DFT (PBEsol) predicts that half-Heusler TiCoSb (F-43m) has a Poisson's ratio (Voigt–Reuss–Hill average) of 0.278, a v_L (polycrystal) of 5.871 km s⁻¹, a polycrystalline transverse sound velocity of 3.257 km s⁻¹ and a θ_D from elastic constants of 425.1 K. Measurements on TiCoSb (F-43m) find a longitudinal speed of sound of 5.691 km/s (half-Heusler, ceramic), a transverse speed of sound of 3.23 km/s (half-Heusler, ceramic) and a Debye temperature of 417 K (half-Heusler, from elastic constants, sound velocity measurement).
GW (G₀W₀@PBE) gives rock-salt strontium monotelluride (+0.8% biaxial strain parallel to (001)) a computed band gap E_g of 2.83 eV. Measurements on unstrained SrTe (Fm-3m) find a smallest direct gap of 3.6 eV (optical spectroscopy).
DFT (PBEsol) gives FeSi-type ruthenium monosilicide (remark: without LO-TO splitting) an ω_max(Γ) of 447 cm⁻¹.
HSE06@PBE gives Ga3AlSb4 (P-4m2) a computed direct band gap of 0.977 eV.
HSE06@PBE predicts that B1 strontium monosulfide (under uniaxial strain of +2.4% in the [111] direction) has a computed band gap E_g of 3.46 eV. Experimentally, unstrained SrS (Fm-3m) has a band gap of 4.1 eV.
DFT (PBE) predicts that Al3BP4 (P-43m) (remark: doubtful: it includes the strain energy of another functional's geometry) has a mixing enthalpy with respect to F-43m BP and F-43m AlP of 161.6 meV per atom.
PET-OMAD-S (machine-learned potential) gives RbKTe (F-43m) a mean atomic volume of 47.2 A^3/atom.
DFT-LDA gives fcc iridium (Fm-3m) (-1.5% biaxial strain parallel to (001)) a mean atomic volume of 13.7 A^3/atom. As measured, unstrained Ir (Fm-3m) has a volume of 14.15 Å³/atom (diffraction).
DFT (PBEsol) gives Cs2GeF6 (Fm-3m) a B_0 of 17 GPa.
DFT (PBEsol) gives V2C (vanadium hemicarbide) (P-3m1) a D(E) averaged from about 0.2 eV below to about 0.2 eV above E_F of 0.526 states/eV per atom, a Fermi velocity averaged over the Fermi surface of 2.115 10⁵ m/s and a basal-plane ρλ of 25.51 10⁻¹⁶ Ω m².
DFT (PBEsol) gives LiC (Immm) (-0.8% biaxial strain parallel to (001)) a mean atomic volume of 11.2 A^3/atom. Measurements on unstrained LiC (Immm) find a volume of 11.99 Å³/atom (diffraction).
SevenNet-l3i5 (machine-learned potential) gives hexagonal nickel monoantimonide (under uniaxial strain of +1.5% in the [0001] direction) a mean atomic volume of 17.6 A^3/atom. When unstrained NiSb (P63/mmc) is measured, the volume is 17.22 Å³/atom (diffraction).